Calculations on Ti₅In₃ (#65) with DFT (PBEsol) yield an elastic Debye temperature of 334.8 K.
With r2SCAN meta-GGA, we obtain for Zn2SSe (I-42d) (+0.5% biaxial strain in the (110) plane) (remark: without LO-TO splitting) a highest zone-center phonon of 309 cm⁻¹.
With SevenNet-l3i5 (machine-learned potential), we obtain for SrTeF₆ (#12) (remark: doubtful) a volume of 23.4 Å³ per atom.
Calculations on Ti3Cu2 (I4/mmm) (at 4 GPa) with HSEsol yield a volume of 14.0 Å³ per atom.
In experiments on BeTe (F-43m), the smallest direct gap is 4.1 eV (298 K). Calculations on BeTe (#164) with DFT-LDA yield a computed smallest direct gap of 2.683 eV.
Calculations on IrAgZn₄Si₂ (#187) with r2SCAN meta-GGA yield a volume of 15.3 Å³ per atom.
When TaSiAs (P4/nmm) is measured, the resistivity is 398 μΩ cm (nanostructure, 725 nm, 300 K, four-terminal resistance). With DFT (PBEsol), we obtain for TaSiAs (#129) a phonon-limited resistivity at 300 K of 37.5 μΩ cm.
With DFT-LDA, we obtain for Mg₄S₃O₅ (#146) (remark: doubtful: it includes the strain energy of another functional's geometry) a formation energy of -1.57 eV per atom.
With r2SCAN meta-GGA, we obtain for Ca₂ScNbO₆ (#225) an electron effective mass of 0.61 electron masses.
Calculations on SrCaNb2N2O4 (I4mm) with HSE06 hybrid DFT (remark: doubtful) yield an electron effective mass of 0.63 electron masses.
Calculations on InGa₃NP₂As (#25) (-3% biaxial strain parallel to (001)) with TASK yield a computed band gap of 0.57 eV.
With MACE-MPA-0 (machine-learned potential), we obtain for Ir₂In₂B (#71) (3 GPa) (remark: without LO-TO splitting) a highest zone-center phonon of 538 cm⁻¹.
With DFT (PBEsol), we obtain for LuIn2AuO6 (P-1) a formation energy of -1.71 eV per atom.
Calculations on CsNaSeF₆ (#149) with PBEsol+D3(BJ) (remark: doubtful) yield a hole mass (harmonic mean over directions) of 4.308 m_e.
Calculations on AuSbS₂ (#2) with r2SCAN meta-GGA yield a hole mass (harmonic mean over directions) of 0.501 m_e, a shear modulus (Hill average) of 9.09 GPa, a Young's modulus (Hill average) of 23.62 GPa, a Poisson's ratio (Hill average) of 0.300, a longitudinal speed of sound in a polycrystal of 2.350 km/s and a transverse speed of sound in a polycrystal of 1.257 km/s.
Measurements on unstrained Hf3N4 (I-43d) find a volume of 10.75 Å³/atom (diffraction). Calculations on Hf₃N₄ (#12) (-0.75% biaxial strain parallel to (001)) with DFT-LDA yield a volume of 12.5 Å³ per atom.